Mn2PdNiSb2 (P-62m) was studied in PET-OMat-S (machine-learned potential), where its mean atomic volume equals 18 A^3/atom.
TiMoN2 (P3m1) was studied in PBE, where its mean atomic volume equals 12 A^3/atom.
CuBiO2 (Immm) (-2.25% biaxial strain in the (010) plane) was studied in PBEsol, where its mean atomic volume equals 16 A^3/atom.
Within SevenNet-l3i5 (machine-learned potential), Mg3Zn2O5 (C2/m) (-3% uniaxial strain along [001]) is found to have a mean atomic volume of 10 A^3/atom.
Within rev-vdW-DF2, AlGaCO (R3m) (at 20 GPa) is found to have a mean atomic volume of 11 A^3/atom.
wurtzite Si0.5Ge0.5 (P63mc) (-1.2% uniaxial strain along [0001]) was studied in Tersoff (force field), where its mean atomic volume equals 21 A^3/atom.
NiPd (Pm-3m) was studied in PET-OMat-S (machine-learned potential), where its mean atomic volume equals 13 A^3/atom.
BiRuAl2O6 (R3) (at 5 GPa) was studied in CHGNet 0.3.0 (machine-learned potential), where its mean atomic volume equals 10 A^3/atom.
hafnium germanate (Cmmm) was studied in revPBE, where its mean atomic volume equals 12 A^3/atom. When HfGeO4 (I41/a) is measured, the volume is 10.34 Å³/atom (diffraction).
Within MACE-MPA-0 (machine-learned potential), YSc3Al3N7 (I4mm) is found to have a mean atomic volume of 11 A^3/atom.
RbKSe3 (Cmc21) was studied in MACE-MPA-0 (machine-learned potential), where its mean atomic volume equals 35 A^3/atom.
Within RPBE, Sn2STe (P4/mmm) is found to have a mean atomic volume of 30 A^3/atom.
CaGa2As2 (R-3m) (+2% uniaxial strain along [11-20]) was studied in PET-OMAD-S (machine-learned potential), where its mean atomic volume equals 23 A^3/atom.
Within PET-MAD-S 1.6 (machine-learned potential), NbMoCu6 (P-6m2) (at 4 GPa) is found to have a mean atomic volume of 13 A^3/atom.
PtIrGeSi (Pm) was studied in PET-OMat-S (machine-learned potential), where its mean atomic volume equals 16 A^3/atom.
Within GFN1-xTB (tight binding), gray tin (tin) is found to have a mean atomic volume of 34 A^3/atom. Measurements on Sn (Fd-3m) find a volume of 34.19 Å³/atom (diffraction).